| Formula | Symmetry | Case | Method | Result | measured |
|---|---|---|---|---|---|
| anatase (titanium dioxide) | - | 5 GPa | GGA-PBEsol | harmonic mean of the directional hole effective masses 1.374 m_e; polycrystalline shear modulus in the Voigt-Reuss-Hill approximation 58.94 GPa; E_VRH 161.3 GPa; elastic constant C11 406.2 GPa; elastic constant C12 166.4 GPa | TiO2 (anatase, I41/amd) at ambient pressure: hole mass = 0.8 m_e; TiO2 (phase not stated) at ambient pressure: Young's modulus = 280 GPa (typical, dense ceramic); TiO2 (rutile, P42/mnm) at ambient pressure: shear modulus = 109.48 GPa (single crystal, 298 K, Hill average from single-crystal constants, Brillouin scattering) |
| rhombohedral BaCd | #166 | - | GGA-PBEsol | a-axis length 5.871 Å; length of lattice vector c 7.186 Å; calculated density 5.801 g cm⁻³; mean nearest-neighbour (NN) spacing 3.593 Å; mean separation ⟨d⟩ between cadmium and its 8 closest neighbors 3.594 Å | - |
| rock-salt BaTe | Fm-3m | - | PBEsol0 | calculated lowest direct band-gap energy E_dir 3.291 eV | - |
| fluorite-type PtGa2 | - | - | r²SCAN | average DOS within approximately ±0.2 eV of the Fermi level 0.355 states/eV per atom; average v_F 11.34 10⁵ m/s; direction-averaged ω_p 8.461 eV; ρ_0λ averaged over transport directions 8.149 10⁻¹⁶ Ω m² | - |
| trigonal InBP2 | #156 | - | GGA-PBE | frequency of the lowest Γ-point optical mode (negative values denote imaginary frequencies) 81.17 cm-1 | - |
| tetragonal WMoCuAl5 | #123 | - | PET-OMat-S (machine-learned potential) | polycrystalline shear modulus in the Voigt-Reuss-Hill approximation 100.6 GPa; E_VRH 244.7 GPa; elastic constant C11 255.7 GPa; elastic constant C12 117.5 GPa; elastic constant C13 71.46 GPa; elastic constant C33 265.2 GPa | - |
| zinc-blende ZnO | - | (001) biaxial strain, ε_∥ = +2%, ε_⊥ = 0 | r²SCAN | harmonic mean of the directional hole effective masses 0.473 m_e; strain energy 8.846 meV/atom; average in-plane normal stress (+ tensile, − compressive) 5.811 GPa | unstrained ZnO (wurtzite, P63mc): hole mass = 0.59 m_e |
| zinc-blende boron arsenide | - | 10 GPa | GGA-PBE | calculated lowest direct band-gap energy E_dir 3.332 eV | BAs (F-43m) at ambient pressure: smallest direct gap = 4.12 eV (298 K, ellipsometry) |
| defect chalcopyrite mercury gallium telluride | #82 | - | GGA-PBEsol | bulk modulus B 31 GPa | - |
| cubic cadmium oxide | #225 | +1.5% (111) biaxial strain | GGA-PBEsol | volume per atom 13.1 Å3/atom | unstrained CdO (Fm-3m): volume = 12.95 Å³/atom (diffraction) |
| trigonal TaNbSi | #156 | - | GGA-PBE | average DOS within approximately ±0.2 eV of the Fermi level 0.479 states/eV per atom; average v_F 5.384 10⁵ m/s | - |
| LiBeAs | P4/nmm | - | GGA-PBEsol | volume per atom 14.2 Å3/atom | volume = 14.57 Å³/atom (diffraction) |